GGA-PBEsol predicts that La3CuPbS7 (No. 173) has a lowest optical phonon at the zone centre (negative if imaginary) of 46.28 cm⁻¹. r2SCAN+rVV10 gives Ta2WVTe8 (P3m1) a largest spin moment on one atom of 1.273 μB. PBEsol+D3(BJ) gives AgAlSTe (No. 5) (ordered I212121 structure) a calculated band gap of 1.06 eV. r²SCAN predicts that Pt3Ni4 (No. 71) (ferromagnetic (010) planes stacked antiferromagnetically) has a net magnetic moment of 0.00 μB/atom. r²SCAN gives NbW2CN2 (No. 38) ([100] axis strained uniaxially by -3%) a lattice constant a of 2.761 Å, a lattice constant b of 2.938 Å, a lattice constant c of 15.27 Å, a density of 13.43 g/cm³, a mean distance to the nearest neighbour of 2.176 Å and a shortest distance from N to its first shell of neighbours of 2.175 Å. r²SCAN predicts that CaPdSn4 (No. 63) has a lattice constant a of 4.476 Å, a lattice constant b of 17.77 Å, a lattice constant c of 7.557 Å, a density of 6.866 g/cm³ and a mean distance to the nearest neighbour of 2.891 Å. r2SCAN+D3(BJ) predicts that Nb2Sn3S10 (No. 12) (sheared by +4.5% between the [010] and [100] axes) has a mean electron effective mass of 1.01 m_e. LDA predicts that rhombohedral bismuth ferrite has a largest spin moment on one atom of 3.834 μB. Measurements on it find an ordered moment of 3.9 μB (for Fe, give or take 0.2, including the spin that spreads onto neighbouring oxygen, at 5 K, by inelastic neutron scattering, on a single crystal). SevenNet-0+D3(BJ) (machine-learned potential) predicts that Ba2CdSe2F2 (No. 115) has a bulk modulus of 45 GPa. GGA-PBEsol predicts that Fe (iron) (No. 225) ([111] axis strained uniaxially by +1%) has a calculated band gap of 0.00 eV. In the lab, unstrained Fe (Im-3m) shows a band gap of 0 eV (a metal, no gap). PET-MAD-S 1.6 (machine-learned potential) predicts that PbCdS2 (No. 156) (P = 0.5 GPa) has a volume of 29.5 Å³/atom. TASK gives MgZrIrCo (No. 129) a net magnetic moment of 0.13 μB/atom. BLYP predicts that HgCu5 (P-62m) has a density of states within about 0.2 eV of the Fermi level of 0.288 states/eV per atom, a shear modulus (Hill average) of 32.40 GPa, a Young's modulus (Hill average) of 89.72 GPa, an elastic constant C11 of 168.5 GPa, an elastic constant C12 of 116.7 GPa and an elastic constant C13 of 96.70 GPa. LDA predicts that CdAsP (C2) (at 0.5 GPa) has a density of states within about 0.2 eV of the Fermi level of 0.304 states/eV per atom. GW (G₀W₀@HSE06) gives TlGaF6 (No. 148) (under biaxial strain of +3% in the (0001) plane) a calculated band gap of 6.78 eV. GGA-PBEsol predicts that Ga4Al3As7 (No. 146) has a mean electron effective mass of 0.07 m_e. EAM (force field) predicts that PtCo3Ni (No. 160) ([010] axis strained uniaxially by -0.75%) has a volume of 11.8 Å³/atom. HSE06+D3(BJ) predicts that HfSn3S6Te2 (P3m1) has a calculated band gap of 0.00 eV. HSEsol predicts that MgSnF6 (magnesium hexafluorostannate) (No. 123) (P4/mmm-type order, 67% pairs of dissimilar atoms) has a calculated band gap of 5.22 eV. r²SCAN gives BiAuF6 (Fm-3m) a volume of 20.3 Å³/atom. r²SCAN gives MnSnNi6 (No. 123) a lattice constant a of 3.637 Å, a lattice constant c of 14.39 Å, a density of 9.169 g/cm³ and a mean distance to the nearest neighbour of 2.522 Å. r2SCAN+rVV10 gives HfNi4S4 (I-42m) (+1% biaxial strain in the (110) plane) a calculated band gap of 0.00 eV. HSE06 gives PbSe (lead selenide) (No. 186) a calculated smallest direct gap of 0.379 eV. Experimentally, PbSe (rocksalt, Fm-3m) has a smallest direct gap of 0.29 eV (300 K, direct). r²SCAN predicts that BaTiO3 (Amm2) (+1.8% shear strain between [001] and [010]) has an energy relative to the unstrained cell of 0.246 meV/atom and a shear stress of 0.327 GPa. r2SCAN+SOC predicts that PuNi2Si2 (No. 139) has a density of states within about 0.4 eV of the Fermi level of 1.044 states/eV per atom, a largest spin moment on one atom of 4.747 μB and a largest orbital moment on one atom, in size of 1.588 μB. HSE06+D3 predicts that C2H2N2O (No. 62) has a calculated band gap of 5.45 eV. MS0 gives NbAu5 (Cmmm) (+2% biaxial strain in the (001) plane) a density of states within about 0.2 eV of the Fermi level of 0.739 states/eV per atom, an energy relative to the unstrained cell of 4.315 meV/atom and a mean in-plane stress, positive in tension of 2.013 GPa. LDA+U gives Ba2MnO3 (No. 164) (P = 4 GPa) a largest spin moment on one atom of 4.707 μB. r²SCAN predicts that Ti4RuFe3 (I4/mmm) (-2.25% biaxial strain in the (001) plane, other dimensions held) has a density of states within about 0.4 eV of the Fermi level of 0.311 states/eV per atom, an energy relative to the unstrained cell of 24.44 meV/atom and a mean in-plane stress, positive in tension of -12.90 GPa. GGA-PBEsol predicts that In4Se3 (Pnnm) (+3.6% shear strain between [010] and [001]) has an energy relative to the unstrained cell of 3.209 meV/atom and a shear stress of 1.053 GPa. MS-B86bl gives Rb3NiO2 (No. 136) (ferromagnetic (001) planes stacked antiferromagnetically) a largest spin moment on one atom of 0.826 μB. HSE06+D3 predicts that Sn2PtS3Se3 (No. 156) ([1-100] axis strained uniaxially by +0.5%) has a calculated band gap of 0.97 eV.